Computed values

Q: What does PBEsol give for K2InBiIBr5 [P1]?
A: The volume is 38.8 Å³/atom.

Q: What does optB86b-vdW give for IrPt [P4/mmm]?
A: The volume is 14.9 Å³/atom.

Q: What does HSE06 give for ZrTiP2O [C2/m]?
A: The volume is 17.2 Å³/atom.

Q: What does LDA give for ordered ZnS0.2Te0.8 [I-4]?
A: The volume is 25.4 Å³/atom.

Task: estimate the PET-OMat-S (machine-learned potential) result for W [Pm-3n] (-1.5% (001) biaxial strain).
Answer: volume 16.0 Å³/atom
In experiments on unstrained W (Pm-3n), the volume is 16.42 Å³/atom (diffraction).

Task: estimate the HSE06 result for ordered ZnGe0.5Si0.5Sb2 [I-4].
Answer: volume 28.1 Å³/atom

Q: What does HSE06+D3 give for H [P6_3/mmc] (under 4 GPa) (remark: doubtful: two programs disagree under rVV10)?
A: The volume is 6.5 Å³/atom.

Task: estimate the PBEsol result for LiMgLaPd2 [I-4m2] (uniaxial strain ε = +0.8% along [100]).
Answer: volume 19.9 Å³/atom

Task: estimate the vdW-DF-cx result for BaSiF6 [Fm-3m].
Answer: volume 19.8 Å³/atom
In experiments on BaSiF6 (R-3m), the volume is 13.08 Å³/atom (diffraction).

Q: What does PBEsol give for ordered ZnGa0.5Al0.5 [C2/m] (under 16 GPa)?
A: The volume is 13.4 Å³/atom.

Q: What does r2SCAN give for AgAlS2 [Pna21] (at 2 GPa)?
A: The volume is 20.7 Å³/atom.
When AgAlS2 (P3m1) at ambient pressure is measured, the volume is 18.14 Å³/atom (diffraction).

Q: What does LDA give for TiRuGe [P-6m2]?
A: The volume is 14.5 Å³/atom.

Task: estimate the PBEsol result for Hg5AuCu2 [I4/mmm].
Answer: volume 18.1 Å³/atom

Q: What does PBEsol give for NaCO3 [R-3c]?
A: The volume is 12.8 Å³/atom.

Task: estimate the EAM (force field) result for Co2AlNi2 [C2/m].
Answer: volume 12.0 Å³/atom

Q: What does mBEEF give for CaIn3Pd4 [Im-3m]?
A: The volume is 18.2 Å³/atom.

Task: estimate the AM05 result for MgCN2 [P6_3/mmc].
Answer: volume 11.2 Å³/atom

Task: estimate the r2SCAN result for KYS2 [P-3m1].
Answer: volume 26.3 Å³/atom
Experiment gives KYS2 (R-3m) a volume of 25.54 Å³/atom (293 K, diffraction).

Q: What does MACE-MPA-0 (machine-learned potential) give for MgZnS2 [Cm]?
A: The volume is 21.7 Å³/atom.

Q: What does HSE06 give for Au4Si [I-42m]?
A: The volume is 18.0 Å³/atom.

Q: What does PBEsol give for Y4MoAl3 [I4/mmm]?
A: The volume is 22.3 Å³/atom.

Q: What does HSE06 give for K2CdFCl3 [Immm]?
A: The volume is 26.5 Å³/atom.

Task: estimate the rMS-RPBEl result for In3NPAs [P3m1] (under 4 GPa).
Answer: volume 22.3 Å³/atom

Task: estimate the PBEsol result for CaWS4 [I4_1/a].
Answer: volume 23.3 Å³/atom

Task: estimate the PBEsol result for MoSnS4 [I-4] (remark: doubtful: two programs disagree under PBEsol).
Answer: volume 27.2 Å³/atom

Task: estimate the LDA result for Sc2SnTe [R3m].
Answer: volume 24.0 Å³/atom

Task: estimate the HSE06 result for kotulskite (PdTe) [P63/mmc] (-0.5% biaxial strain in the (0001) plane).
Answer: volume 21.2 Å³/atom
In the lab, unstrained PdTe (P63/mmc) shows a volume of 21.17 Å³/atom (diffraction).

Task: estimate the PBEsol result for Ta4V2N3 [C2/m].
Answer: volume 12.2 Å³/atom

Task: estimate the r2SCAN result for Ba2NiAuAs2 [P-6m2].
Answer: volume 26.0 Å³/atom

Task: estimate the SCAN result for PtCoO2 delafossite (+1.2% (0001) biaxial strain).
Answer: volume 10.3 Å³/atom

Q: What does r²SCAN+rVV10+SOC give for Sn4CGe3 [P-4m2]?
A: The volume is 24.9 Å³/atom.

Task: estimate the GFN1-xTB (tight binding) result for ordered GaAs0.5P0.5 [P-4m2] (2/2 SL).
Answer: volume 23.2 Å³/atom